Calculated properties

BaSrTi2O6 [Cm], +1% uniaxial strain along [100] | PET-MAD-S 1.6 (machine-learned potential) | atomic volume 13 Å³/atom
indium gallium nitride InGa$_{5}$N$_{6}$ [Cm, monoclinic] | PBEsol | electron effective mass m* 0.14 mₑ
Bi$_{8}$Se$_{3}$S [P3m1, trigonal], +0.8% [0001] uniaxial strain | PBE (remark: doubtful) | E$_{strained}$ − E$_{unstrained}$ 0.300 meV/atom
W$_{2}$SnS$_{5}$Se, free-standing 2D crystal | LDA (remark: doubtful) | electron affinity (EA) 5.6 eV
tantalum titanium zinc silicide TaTi$_{3}$Zn$_{2}$Si$_{2}$ [Cmcm, orthorhombic] | PBE | density of states N(E) averaged over approximately E$_{F}$ ± 0.4 eV 0.587 states/eV per atom
In2NAs [Pmn21], +2.4% biaxial strain in the (001) plane | PBE | lowest Γ-point phonon frequency excluding acoustic modes (imaginary reported as negative) 42.06 cm⁻¹
ZrPtGe [F-43m] | LDA | volumetric mass density 10.56 g cm⁻³ | average nearest-neighbor distance ⟨d$_{NN}$⟩ 2.636 Å | lattice parameter a 6.088 Å | average distance from the Zr site to its 4 nearest neighbors 2.636 Å
D022 VNi$_{3}$, under 16 GPa | MACE-MPA-0 (machine-learned potential) | atomic volume 11 Å³/atom; vs experiment: VNi3 (I4/mmm) at ambient pressure: volume = 11.31 Å³/atom (diffraction)
Ta$_{4}$Co$_{6}$RhCu intermetallic [Cm, monoclinic] | PET-OMat-S (machine-learned potential) | lowest Γ-point phonon frequency excluding acoustic modes (imaginary reported as negative) -64.52 cm⁻¹
Fe$_{7}$W intermetallic [Im-3m, cubic], sheared by +1.5% between the [110] and [001] axes | PBEsol | net magnetic moment μ 1.7 Bohr magnetons per atom
chromium molybdenum nitride CrMoN$_{2}$ [P-3m1, trigonal] | PBEsol | atomic volume 9 Å³/atom
WC-type HfN | PW91 | atomic volume 12 Å³/atom; vs experiment: HfN (Fm-3m): volume = 11.53 Å³/atom (diffraction)
magnesium cadmium zinc oxide MgCdZn$_{2}$O$_{4}$ [R3m, rhombohedral] | PBE | atomic volume 13 Å³/atom
niobium vanadium oxide NbVO$_{5}$ [Cc, monoclinic], under uniaxial strain of +4.5% in the [001] direction, other dimensions fixed | PBE | hole conductivity effective mass (directional harmonic mean) 3.567 mₑ | E$_{strained}$ − E$_{unstrained}$ 9.169 meV/atom | tension-positive uniaxial stress 5.621 GPa
Ga2HfZrP4F2 [Imm2], at 6 GPa | r2SCAN | atomic volume 18 Å³/atom
hafnium tin oxide HfSn$_{3}$O$_{8}$ [P2/m, monoclinic], (001) in-plane biaxial strain of -1.2% | PBE0@PBE | computed min. direct gap 4.229 eV